DFT results

Compound & Symmetry & Method & Average volume per atom [Å3/atom] & experimental value \\
\hline
B2 PtSc & No. 221 & GGA-PBE & 18.0 & volume = 17.45 Å³/atom (diffraction) \\